{"compound": "ordered MgHf0.5Ti0.5O3", "space_group": "R3m, #160", "method": "GGA-PBE", "theoretical E_gap [eV]": 2.03}
{"compound": "ordered Cs0.5K0.5Cl", "space_group": "Cmcm, #63", "method": "rSCAN", "theoretical E_gap [eV]": 5.08}
{"compound": "TiSiO4", "space_group": "P321", "method": "optB86b-vdW", "theoretical E_gap [eV]": 3.60}
{"compound": "ordered Cd0.5Hg0.5S0.5Te0.5 (11-20)", "space_group": "P3m1, #156", "system": "8.7 Å film", "method": "HSE", "theoretical E_gap [eV]": 1.92}
{"compound": "ordered In0.5Al0.5As0.5Sb0.5 (11-20)", "space_group": "R3m, #160", "system": "6.6 Å film", "method": "GGA-PBEsol", "theoretical E_gap [eV]": 0.28}
{"compound": "ordered KTa0.5Nb0.5O3", "space_group": "Fm-3m, #225", "observed": "KTa0.5Nb0.5O3 (alloy): band gap 3.6 eV", "method": "LDA", "theoretical E_gap [eV]": 1.73}
{"compound": "ZnSe (1 1 0)", "system": "10.0 Å film", "observed": "bulk ZnSe (F-43m): band gap 2.8 eV (0 K)", "method": "HSE06@PBE", "theoretical E_gap [eV]": 2.81}
{"compound": "rock-salt RbH", "space_group": "Fm-3m", "observed": "band gap 4.91 eV (powder, optical transmission)", "method": "HSE06@PBE", "theoretical E_gap [eV]": 3.82}
{"compound": "HfTiMoN3", "space_group": "Pm", "method": "rSCAN", "theoretical E_gap [eV]": 0.00}
{"compound": "B4 MgO (10-10)", "system": "14.3 Å film", "observed": "bulk MgO (rock salt, Fm-3m): band gap 7.83 eV", "method": "HSE06@PBE", "theoretical E_gap [eV]": 4.53}
{"compound": "CdI2-type HfSe2", "observed": "band gap 1.0 eV (295 K, scanning tunnelling spectroscopy)", "method": "HSE06@PBE", "theoretical E_gap [eV]": 1.03}
{"compound": "Hf4Zr3IrSi8", "space_group": "Pm", "method": "r²SCAN+SOC", "theoretical E_gap [eV]": 0.00}
{"compound": "LuNaSSe", "space_group": "I41md, #109", "method": "GGA-PBE", "theoretical E_gap [eV]": 1.97}
{"compound": "Mg2Ge3O8", "system": "film, in (100) orientation,, about 10 Å thick (on the ordered crystal's own axes), with Sn for the outermost Mg", "method": "HSE06@PBE", "theoretical E_gap [eV]": 4.56}
{"compound": "Mo3NbV2S12", "system": "sheet", "method": "r²SCAN", "theoretical E_gap [eV]": 0.00}
{"compound": "skippenite (Bi2Se2Te)", "observed": "Bi2Se2Te (alloy, R-3m): band gap 0.25 eV (ARPES at 10-80 K)", "method": "PBE+D3(BJ)", "theoretical E_gap [eV]": 0.51}